Simulation summary

PbGeSSe in Pmc2_1, biaxially strained by -1.5% in the (010) plane by LDA → CBM effective mass 0.23 m_e
monoclinic indium germanate, +2.4% [001] uniaxial strain, lateral dimensions fixed by PBEsol → CBM effective mass 0.22 m_e
Ti3VSi2Ge2 in Pm, biaxially strained by -1.2% in the (010) plane by r2SCAN → mean atomic volume 14.7 Å³/atom
RuTiTe in F-43m by r2SCAN → CBM effective mass 0.65 m_e
HfZr3O8 in Amm2, -0.5% biaxial strain in the (001) plane by PBE → calculated smallest direct gap 4.237 eV
delafossite copper indium oxide, biaxially strained by +1% in the (0001) plane by revPBE (remark: doubtful: the gap is so narrow that the bands may be crossed or inverted) → calculated energy gap 0.09 eV
Sm2Mn4Pt3Al5 in Cmcm by PBE → heat of formation -0.54 eV per atom
Co3Mn in Pm-3m by PBEsol → elastic tensor component C12 115.6 GPa, elastic tensor component C44 225.8 GPa, maximum local spin moment 2.076 Bohr magnetons, Poisson's ratio (Hill) 0.155, aggregate compressional wave velocity VP 6.592 km/s, shear sound speed (polycrystalline) 4.211 km/s; vs experimental value: Co0.75Mn0.25 (alloy, Fm-3m): ordered moment = 0.6 μB (for Co, average moment)
PbTaSe2 in P-6m2, -3% [11-20] uniaxial strain, lateral dimensions fixed by PBEsol (remark: doubtful) → E(ε) − E(0) 9.456 meV/atom
SiGe in Cm, +3% uniaxial strain along [100] by PET-OMat-S (machine-learned potential) → mean atomic volume 22.3 Å³/atom
SnSi4Ge5 in I-4, -0.8% [001] uniaxial strain by PBEsol → hole effective mass (harmonic mean over directions) 0.137 m_e, E(ε) − E(0) 0.454 meV/atom, σ (uniaxial, tension positive) -0.766 GPa
In3PAs2 in P3m1, -1.5% biaxial strain in the (0001) plane by RPBE → mean atomic volume 29.2 Å³/atom